Task: estimate the PBE result for In2AsSb (space group #115).
Answer: enthalpy of formation -0.2 eV per atom

Task: estimate the r2SCAN+D3(BJ)-ATM result for NbZr2O6 (space group P-3m1) (remark: doubtful: it includes the strain energy of another functional's geometry).
Answer: enthalpy of formation -3.3 eV per atom

Task: estimate the PET-OMat-S (machine-learned potential) result for ZnMgCd3SeTe4 (space group #21).
Answer: cell volume per atom 33 Å³/atom

Task: estimate the PBEsol result for Sn2Au3Pd3 (space group #25) (under biaxial strain of -1.6% in the (001) plane).
Answer: near-Fermi-level density of states (DOS, window half-width ≈ 0.2 eV) 0.421 states/eV per atom, strain energy 2.640 meV/atom and average in-plane stress (tensile positive) -1.331 GPa

Q: What does SevenNet-l3i5 (machine-learned potential) give for TaLaO2Se2 (space group #166)?
A: The enthalpy of formation is -1.7 eV per atom.

In the lab, ZrC (Fm-3m) shows a Poisson's ratio of 0.2 (single crystal, 298 K) and a longitudinal speed of sound of 8.24 km/s (298 K). In the lab, ZrC (NaCl type, Fm-3m) shows a Debye temperature of 617 K (298 K, diffraction, X-ray Debye-Waller factors).
Q: What does PBE give for zincblende zirconium carbide?
A: The Poisson's ratio (Hill) is 0.384, the longitudinal wave velocity of the polycrystalline aggregate is 6.123 km s⁻¹, the polycrystalline shear wave velocity is 2.657 km s⁻¹ and the Debye temperature from elastic wave velocities is 351.7 K.

Task: estimate the PBE result for cubic ScPb2TaO6 (space group Fm-3m).
Answer: enthalpy of formation -2.3 eV per atom

Q: What does optB86b-vdW give for SnAlCr2Ti4 (space group #166)?
A: The near-Fermi-level density of states (DOS, window half-width ≈ 0.2 eV) is 0.513 states/eV per atom.

Q: What does LDA give for rocksalt barium telluride (space group #225) (+3.6% uniaxial strain parallel to [001])?
A: The strain energy is 11.54 meV/atom and the stress along the uniaxial loading direction (positive for tension) is 2.470 GPa.

Q: What does PBEsol give for AlGa5N3Sb3 (space group #146)?
A: The enthalpy of formation is 0.1 eV per atom.

Task: estimate the LDA result for a nanosheet of GaIn3Se3S (in-plane strain: -2.4%, biaxial).
Answer: average nearest-neighbor distance 2.479 Å, z_max − z_min of the atomic positions 5.301 Å and longest S–X distance (X = first-shell neighbor) 2.499 Å

Q: What does PET-OMat-S (machine-learned potential) give for Sc3BSn (space group #221) (at the lattice parameters of Sc3BPb)?
A: The Voigt–Reuss–Hill shear modulus is 66.92 GPa, the modulus of elasticity (Hill average) is 157.2 GPa, the second-order elastic constant C11 is 187.0 GPa, the second-order elastic constant C12 is 27.41 GPa, the second-order elastic constant C44 is 59.50 GPa and the Poisson's ratio (Hill) is 0.175.

Experiment gives RuS2 (laurite, Pa-3) at ambient pressure a band gap of 1.4 eV (approximate value).
Task: estimate the PBEsol result for pyrite-type ruthenium disulfide (pressure: 9 GPa).
Answer: computed electronic band gap 0.5 eV

Q: What does SevenNet-l3i5 (machine-learned potential) give for SbB2N3 (space group #36)?
A: The Voigt–Reuss–Hill shear modulus is 33.01 GPa, the modulus of elasticity (Hill average) is 85.60 GPa, the Poisson's ratio (Hill) is 0.297, the longitudinal wave velocity of the polycrystalline aggregate is 4.694 km s⁻¹, the polycrystalline shear wave velocity is 2.524 km s⁻¹ and the Debye temperature from elastic wave velocities is 390.7 K.

Task: estimate the r2SCAN result for Zn2Hg2S3Se (space group #156).
Answer: second-order elastic constant C33 126.1 GPa, second-order elastic constant C44 18.70 GPa, Poisson's ratio (Hill) 0.344, longitudinal wave velocity of the polycrystalline aggregate 3.788 km s⁻¹, polycrystalline shear wave velocity 1.847 km s⁻¹ and Debye temperature from elastic wave velocities 215.9 K

As measured, FeNaCs2F6 (Fm-3m) has a volume of 16.68 Å³/atom (diffraction).
Q: What does BLYP give for cubic FeNaCs2F6?
A: The cell volume per atom is 18 Å³/atom.